Q: What does r2SCAN give for La5Ge4 [Pnma] (remark: the magnetic order is undecided)?
A: The net magnetization is 0.10 Bohr magnetons per atom.

Task: estimate the r2SCAN result for Zn15OsO16(-111) [#1].
Answer: γ_surf 0.98 J/m2

Task: estimate the r2SCAN result for Ba2ZnS3 [#62].
Answer: net magnetization 0.00 Bohr magnetons per atom

Q: What does r2SCAN give for Ca3Au2Cd3 [#189]?
A: The calculated density is 7.02 g/cm³, the energy above the lowest-energy combination of other phases is 33 meV atom⁻¹, the crystal binding energy relative to isolated atoms is 2.61 eV/atom and the electronic density of states at the Fermi level N(EF) is 0.57 per eV per atom.

Task: estimate the r2SCAN result for CaFe2P2 [#139].
Answer: atomic volume 16.0 Å³ per atom
As measured, CaFe2P2 (I4/mmm) has a volume of 14.84 Å³/atom (diffraction).

Task: estimate the r²SCAN+rVV10 result for the (110) surface plane of SnH4 (tin tetrahydride) [#15].
Answer: γ_surf 0.08 J/m2

Q: What does r2SCAN give for SrMg2As2 [P-3m1]?
A: The atomic volume is 25.0 Å³ per atom.

Task: estimate the r2SCAN result for the (010) surface of LaNi4Pt [Cmmm].
Answer: H2O adsorption energy ΔE_ads in the molecular state from r2SCAN -0.81 eV

Q: What does r2SCAN give for Hf3Zr9O4(10-10) [#155]?
A: The E_vac − EF is 3.13 eV.

Task: estimate the rev-vdW-DF2 result for CaH (calcium monohydride) [#129].
Answer: net magnetization 0.00 Bohr magnetons per atom

Task: estimate the r²SCAN+rVV10 result for AgCuSnTe3 [#9].
Answer: net magnetization 0.00 Bohr magnetons per atom

Q: What does PBEsol give for Ni3Pt4 [#146]?
A: The calculated density is 17.13 g/cm³, the energy above the lowest-energy combination of other phases is 33 meV atom⁻¹ and the electronic density of states at the Fermi level N(EF) is 1.64 per eV per atom.